Crystal & Symmetry & Case & Method & Remark & Result & lab value \\
\hline
Al$_{2}$AsSb & R3m, #160 & - & DFT-PBE & - & formation energy -0.3 eV/atom & - \\
Sb$_{2}$FeGaO$_{6}$ & R3, #146 & -3% biaxial strain in the (0001) plane & DFT-PBE & - & largest spin moment on one atom 4.102 μB & - \\
2H-SiC & P6$_{3}$mc, #186 & - & GW (G0W0@PBE) & - & theoretical smallest direct gap 4.989 eV & SiC (3C, F-43m): smallest direct gap 6.0 eV (298 K) \\
VSn2S6 & P-3m1 & at 1 GPa & rev-vdW-DF2 & - & lattice constant a 3.554 Å; lattice constant c 16.88 Å; density 4.323 g/cm³; mean distance to the nearest neighbour 2.513 Å; shortest distance from Sn to its first shell of neighbours 2.556 Å; longest distance from Sn to its first shell of neighbours 2.557 Å & - \\
K$_{2}$PdCl$_{4}$ & P4/mmm, #123 & - & DFT-PBE & - & volume 31 Å³/atom & volume 28.77 Å³/atom (diffraction) \\
Co2RuNi & Cmmm & - & DFT-PBEsol & - & density of states within about 0.2 eV of the Fermi level 1.396 states/eV per atom; mean Fermi velocity 2.912 10⁵ m/s; spin polarisation near the Fermi level -16.43 %; largest spin moment on one atom 1.268 μB & - \\
W2C & P-31m & -1.2% biaxial strain in the (10-10) plane & DFT-PBE & - & density of states within about 0.2 eV of the Fermi level 0.558 states/eV per atom & - \\
Li2TaNbO6 & R-3 & +2% uniaxial strain along [11-20], other dimensions held & DFT-PBEsol & - & energy relative to the unstrained cell 3.159 meV/atom; uniaxial stress, positive in tension 5.257 GPa & - \\
Pb2ZrTiO6 & R3m & - & PW91 & - & volume 14 Å³/atom & - \\
Cd$_{2}$ZnSeTe$_{2}$ & Imm2, #44 & +3% biaxial strain in the (100) plane & DFT-r2SCAN & - & mean electron effective mass 0.08 m_e & - \\
Hf4CN3 & Pmmm & -2.4% uniaxial strain along [001] & DFT-PBE & - & longest distance from Hf to its first shell of neighbours 2.286 Å; mean transverse strain 0.591 % & - \\
HfTi$_{2}$VO$_{8}$ & Cmmm, #65 & - & DFT (LDA) & doubtful: the average over energy may be far from the value at the Fermi level itself, and can even change the other way & density of states within about 0.4 eV of the Fermi level 0.292 states/eV per atom; spin polarisation near the Fermi level 74.73 % & - \\